Simulation summary

compound, space group, measured, method, remark, result
LiAgIn2Te4, I-4, -, r²SCAN+rVV10, -, volume 33 Å³ per atom
Ca2CrRe2O12, C2/c, -, DD-r²SCANH with spin-orbit coupling, -, calculated band gap 5.6 eV
TaVCo2Si2, Pmn21, -, r2SCAN, -, volume 12 Å³ per atom
Si3N4, C2/m, "Si3N4 (P63/m): volume = 10.40 Å³/atom (295 K, diffraction)", r2SCAN, -, volume 11 Å³ per atom
LaTa3O6, "P6322, #182", -, HSE06, -, calculated least direct gap 2.47 eV; calculated band gap with spin-orbit coupling 2.08 eV; density 9.59 g/cm³; energy above competing phases 20 meV/atom
dipotassium triselenide, "Cmce, #64", -, r2SCAN, -, shear modulus 19 GPa; Young's modulus 47 GPa
Nb2V3Ge, "P63/mmc, #194", -, r2SCAN, -, energy of formation -0.3 eV per atom
ScSnSe3, "R-3, #148", -, r²SCAN+rVV10, -, volume 27 Å³ per atom
patronite vanadium tetrasulphide, -, -, r²SCAN+rVV10, -, largest atomic moment 0.96 μB; magnetisation 0.00 T; lead of parallel spins over the best other order -117 meV per magnetic atom
Mg2AgB3, R-3m, -, "phonons alone in r²SCAN, at 300 K", -, mean free path of electrons at 300 K in r2SCAN 16.8 nm
brannerite-type magnesium metavanadate, -, -, "r²SCAN+U, of the electrons alone, at long wavelengths", -, birefringence 0.370; refractive index 2.164
Al6WO12, R-3, -, r2SCAN, -, "electronic permittivity 3.93; lowest optical vibration at Γ 192 cm⁻¹; highest vibration at Γ, with the longitudinal shift 900 cm⁻¹"
astatine monoiodide, "Cmc21, #36", -, HSE06, -, calculated band gap 1.2 eV
Cu5NiGa2S8, "I-4m2, #119", -, r2SCAN, -, shear modulus 25 GPa; Young's modulus 68 GPa
CrMnSi4, "P6222, #180", -, r2SCAN, -, density 5.23 g/cm³
HgCdSeS, "R3m, #160", -, "HSEsol, of the electrons alone, at long wavelengths", -, birefringence 0.128; refractive index 2.768
Be3Si3O6N2, "R3, #146", -, r2SCAN, -, volume 9 Å³ per atom
Ti4VC5, "I4/m, #87", -, r2SCAN, -, calculated band gap 0.0 eV
LaBiTe3, "R3m, #160", -, optB86b-vdW, with spin-orbit coupling, energy above competing phases 122 meV/atom
copper antimony ditelluride, "P63mc, #186", -, r2SCAN, -, bulk modulus 54 GPa
chalcopyrite BeSiN2, I-42d, -, time-dependent LDA, -, main peak of electron energy loss by TDDFT 24.1 eV
Mo3SiC (130) surface, "Cmcm, #63", -, r2SCAN, -, work function 4.5 eV
HgS, C2/c, HgS (P3121): band gap = 2.1 eV (red form), HSE06, -, calculated least direct gap 2.29 eV
La2Ir3Al, R-3m, -, r2SCAN, -, bulk modulus 149 GPa